Task: estimate the PET-OMAD-S (machine-learned potential) result for Tl2YBiS4 (P-1).
Answer: Voigt–Reuss–Hill shear modulus 18.31 GPa, isotropic Young's modulus in the Voigt–Reuss–Hill (VRH) scheme 49.15 GPa, largest normal-mode wavenumber at the simulation cell's Brillouin-zone center 264.2 cm⁻¹, E_rel (reference: P2/m ordering, 46% unlike pairs) 146.3 meV/atom, isotropic Poisson ratio (VRH) 0.342 and polycrystalline P-wave velocity 3.311 km s⁻¹

Q: What does DFT (PBEsol) give for AgAlO2 (Pna21) (+1.5% uniaxial strain along [010], other dimensions held)?
A: The strong-absorption onset (α = 10 μm⁻¹) is 3.443 eV, the reflectance R at λ = 589 nm is 13.46 %, the refractive index at 589 nm is 2.139, the extinction coefficient κ (λ = 589 nm) is 0.185, the refractive index at 193 nm is 2.030 and the extinction coefficient κ (λ = 193 nm) is 0.883.

Q: What does DFT (PBEsol) give for Ru2NiAl4 (R-3m)?
A: The calculated band-gap energy is 0.00 eV.

Task: estimate the DFT (r2SCAN) result for CaYLi2Ga2 (P-3m1).
Answer: cell volume per atom 22.5 Å³/atom

Task: estimate the DFT (r2SCAN) result for BaNiGe2 (Cmcm).
Answer: N(E) within ~0.2 eV of EF 0.601 states/eV per atom, Voigt–Reuss–Hill shear modulus 35.98 GPa, isotropic Young's modulus in the Voigt–Reuss–Hill (VRH) scheme 91.90 GPa, isotropic Poisson ratio (VRH) 0.277, polycrystalline P-wave velocity 4.233 km s⁻¹ and transverse elastic wave velocity in the polycrystal 2.351 km s⁻¹

Task: estimate the OFR2 result for L12 TiPt3.
Answer: ΔEf -0.89 eV per atom

Task: estimate the revTPSS result for Rb2Ag2HfSe4 (C222).
Answer: strong-absorption onset (α = 10 μm⁻¹) 2.923 eV, reflectance R at λ = 589 nm 20.63 %, refractive index at 589 nm 2.665, extinction coefficient κ (λ = 589 nm) 0.012, refractive index at 193 nm 2.053 and extinction coefficient κ (λ = 193 nm) 1.338

Q: What does r²SCAN+rVV10 give for Pb2RuTaO6 (P4/mmm) (+2% (110) biaxial strain)?
A: The N(E) within ~0.2 eV of EF is 0.212 states/eV per atom, the spin polarization near the Fermi level is -93.74 % and the largest on-site spin moment is 0.775 Bohr magnetons.

Q: What does DFT (PBEsol) give for trigonal barium disilicide (-1.5% (11-20) biaxial strain)?
A: The calculated band-gap energy is 0.00 eV.
In the lab, unstrained BaSi2 (orthorhombic, BaSi2 type, Pnma) shows a band gap of 1.3 eV (300 K, indirect; one of two listed values).

Q: What does vdW-DF-C09 give for Nb (Im-3m) (+5.4% shear strain between [110] and [001]) (remark: doubtful: differences from other cells or methods may come from unequal k-meshes, smearings or other settings)?
A: The energy relative to the unstrained structure is 2.518 meV/atom and the shear stress τ is 1.083 GPa.

Q: What does DFT (r2SCAN) give for La2Au4Zn2AlGa (C222) (strained +1.8% in shear between [100] and [010])?
A: The calculated band-gap energy is 0.00 eV.

Q: What does DFT (PBEsol) give for Mg3LaZr2 (P4/mmm)?
A: The ΔEf is 0.06 eV per atom.

Task: estimate the SevenNet-l3i5 (machine-learned potential) result for YTiF6 (Fm-3m).
Answer: Voigt–Reuss–Hill shear modulus 28.59 GPa, isotropic Young's modulus in the Voigt–Reuss–Hill (VRH) scheme 77.18 GPa, C11 204.9 GPa, C12 26.03 GPa, C44 9.95 GPa and isotropic Poisson ratio (VRH) 0.350

Task: estimate the MACE-MPA-0 (machine-learned potential) result for ZrIr3Ge4 (Pm).
Answer: cell volume per atom 17.0 Å³/atom

Q: What does DFT (r2SCAN) give for HfCuPb (P63/mmc) (remark: doubtful)?
A: The N(E) within ~0.2 eV of EF is 0.337 states/eV per atom.

Task: estimate the DFT (r2SCAN) result for La3Rh4Ge4 (Immm).
Answer: lattice parameter a 4.192 Å, lattice constant b 4.245 Å, lattice constant c 25.35 Å, mass per unit volume 8.237 g cm⁻³, average nearest-neighbor distance 2.672 Å and minimum first-shell coordination distance d_min of Ge 2.461 Å
When it is measured, a = 4.175, b = 4.241, c = 25.234 Å (X-ray diffraction, on the paper's own axes) and the density is 8.32 g/cm³ (U3Ni4Si4 type).

Task: estimate the PET-MAD-S 1.6 (machine-learned potential) result for Mg2SnCdSe4 (C2/m) (-1.5% (010) biaxial strain).
Answer: energy relative to the unstrained structure 3.864 meV/atom and mean in-plane normal stress in the tension-positive convention -1.817 GPa

Task: estimate the PBEsol+DMFT result for Zr2WMoS8 (Pmm2).
Answer: calculated band-gap energy 0.00 eV

Q: What does revTPSS give for In3NP2 (P3m1)?
A: The calculated band-gap energy is 0.00 eV.

Q: What does PET-OMat-S (machine-learned potential) give for Fe2CoPt3 (P2/m)?
A: The bulk modulus K is 186 GPa.

Q: What does HISS give for Ag3Mn3VS8 (R-3m) (+1.5% biaxial strain in the (0001) plane, other dimensions held)?
A: The calculated band-gap energy is 0.00 eV.

Task: estimate the hybrid DFT (HSE06) result for Ga6N2P3Sb (Pm).
Answer: calculated band-gap energy 0.00 eV

Q: What does r²SCAN+D3(BJ) give for LuOBr (Pmmn) (remark: doubtful)?
A: The orientationally averaged effective hole mass (harmonic average) is 1.686 m_e.

Q: What does PET-OMAD-S (machine-learned potential) give for PdPtAgZn (I4/mmm)?
A: The Voigt–Reuss–Hill shear modulus is 51.63 GPa, the isotropic Young's modulus in the Voigt–Reuss–Hill (VRH) scheme is 140.0 GPa, the C11 is 217.4 GPa, the C12 is 120.0 GPa, the C13 is 148.9 GPa and the C33 is 190.0 GPa.